Simulation summary

* Mn₃Al₂Si₃O₁₂ in Ia3̄d: r2SCAN formation energy -2.80 eV/atom; vs measured: formation enthalpy -5695 kJ/mol, or -2.951 eV/atom (polycrystal)
* K2Mg(CO3)2 in R-3m: vdW-DF3-opt2 calculated band gap 4.06 eV
* Cs₃Cu₂I₅ in Pnma: PBE formation energy -1.02 eV/atom
* BGO (Bi₄Ge₃O₁₂): BLYP static dielectric constant 16.2; vs measured: static permittivity 16 (eulytine, single crystal)